DFT results

Crystal	Symmetry	Case	Theory	Result
Zr$_5$ZnSb$_2$	Pnma	-	r²SCAN+rVV10	mass density 7.38 g/cc; decomposition energy (negative if stable) 42 meV per atom; cohesive energy per atom 5.30 eV atom⁻¹; N(E$_F$) 0.65 per eV per atom
TiTa$_3$Si$_2$	F222	(100) facet	r2SCAN meta-GGA	surface formation energy 2.7 J/m^2
ordered Ge$_{0.5}$Si$_{0.5}$	P2$_1$	-	r2SCAN meta-GGA	mass density 3.92 g/cc; decomposition energy (negative if stable) 8 meV per atom; cohesive energy per atom 4.26 eV atom⁻¹
ordered Mg$_{0.75}$Hg$_{0.25}$SO$_4$	P$\bar{4}$m2	-	a hybrid's calculation of manganese's light (HSE06 ΔSCF on r²SCAN+U's structure, scaled to measurement)	Mn²⁺ photoluminescence (PL) energy 2.61 eV
Cs$_5$Nb$_{14}$O$_{20}$	I4/mmm	-	DFT (PBEsol)	net magnetic moment μ 0.0 μB/atom
Sc3Ti3N5	R3m	-	r2SCAN meta-GGA	net magnetic moment μ 0.0 μB/atom
MgHf(BO$_3$)$_2$	R$\bar{3}$	-	GW (G0W0@r²SCAN)	computed bandgap 8.1 eV
MgRhO$_3$	R$\bar{3}$	-	r2SCAN meta-GGA	volume per atom 10 Å³ per atom